| formula | observed | theory | theoretical band gap [eV] |
|---|---|---|---|
| hexagonal FeGe | band gap = 0 eV (hexagonal kagome (CoSn type), metallic, no gap) | HSEsol | 0.0 |